Calculated properties

Crystal & Space group & observed & Theory & Theoretical band gap E$_{g}$ [eV] \\
\hline
BaInF5 (barium indium fluoride) & P2_1/c & - & hybrid DFT (HSE06) & 7.23 \\
Ba2ScSbO6 & Fm-3m & band gap = 4.2 eV (powder, diffuse reflectance) & hybrid DFT (HSE06) & 5.35 \\
K$_{2}$Li$_{2}$PdO$_{4}$ & C2/m & - & hybrid DFT (HSE06) & 2.60 \\
BaNi$_{2}$Bi$_{2}$ & C2/m & - & hybrid DFT (HSE06) & 0.00 \\
K$_{3}$Sc$_{2}$MoO$_{6}$ & C2/m & - & hybrid DFT (HSE06) & 2.93 \\
AgMnCr$_{4}$Se$_{8}$ & F$\bar{4}$3m & - & hybrid DFT (HSE06) & 0.00 \\
Ag$_{2}$Cd$_{3}$Cl$_{8}$ & C2/m & - & hybrid DFT (HSE06) & 3.87 \\
NaReNiP2 & I-4m2 & - & hybrid DFT (HSE06) & 0.00 \\
Sc$_{2}$S & Pnma & - & hybrid DFT (HSE06) & 0.00 \\
Ca$_{3}$InSn$_{3}$ & C2/m & - & hybrid DFT (HSE06) & 0.00 \\
CrGa$_{2}$Sb$_{2}$ & Ibam & - & hybrid DFT (HSE06) & 0.00 \\
K2Hg3Te2 & C2/m & - & hybrid DFT (HSE06) & 0.54 \\
TaIr & P4/mmm & - & DFT (r2SCAN) & 0.00 \\
Ti$_{2}$MnFePt$_{2}$Al$_{2}$ & P$\bar{4}$m2 & - & DFT (r2SCAN) & 0.00 \\
RbIrCdIn$_{2}$ & P4/mmm & - & DFT (r2SCAN) & 0.00 \\
Cs2SrYbAs2 & P-4m2 & - & hybrid DFT (HSE06) & 1.51 \\
tetragonal TlInSe2 & I4/mcm & band gap = 1.18 eV (300 K, optical absorption edge) & hybrid DFT (HSE06) & 1.10 \\
Ni$_{3}$Te$_{2}$ & R32 & - & hybrid DFT (HSE06) & 0.00 \\
CaEu$_{2}$TeO$_{6}$ & R$\bar{3}$ & - & hybrid DFT (HSE06) & 1.86 \\
Ba3MnS5 & I4/mcm & - & hybrid DFT (HSE06) & 0.96 \\
Rb$_{2}$KPa$_{3}$S$_{8}$ & R3m & - & r2SCAN+rVV10 & 0.00 \\
BaCaTiO$_{4}$ & P2$_{1}$/m & - & hybrid DFT (HSE06) & 5.69 \\
BaAgTeSe$_{3}$ & P2$_{1}$/m & - & r2SCAN+rVV10 & 0.00 \\
Cs$_{2}$SrU$_{3}$Se$_{8}$ & R3m & - & hybrid DFT (HSE06) & 2.28 \\
KLaSiSe$_{4}$ & P2$_{1}$ & - & hybrid DFT (HSE06) & 2.99 \\
V2O5 & Fdd2 & V2O5 (Pmmn): band gap = 2.06 eV (powder, diffuse reflectance) & GW (G₀W₀@r2SCAN) & 5.10 \\
CaHI & P4/nmm & - & hybrid DFT (HSE06) & 4.12 \\
Nb$_{3}$Te$_{4}$ & C2/m & Nb3Te4 (Nb3Te4 type, P63/m): band gap = 0 eV (a metal, no gap) & hybrid DFT (HSE06) & 0.00 \\
C8H20I4N2Pb & P21/c & - & hybrid DFT (HSE06) & 2.71 \\
Sc$_{4}$GeN$_{2}$S & P$\bar{6}$m2 & - & hybrid DFT (HSE06) & 0.00 \\
C$_{18}$H$_{12}$N$_{2}$O$_{4}$Zn & P$\bar{1}$ & - & r2SCAN+rVV10 & 2.78 \\
Pd$_{7}$S$_{4}$ & P2$_{1}$2$_{1}$2 & - & hybrid DFT (HSE06) & 0.00 \\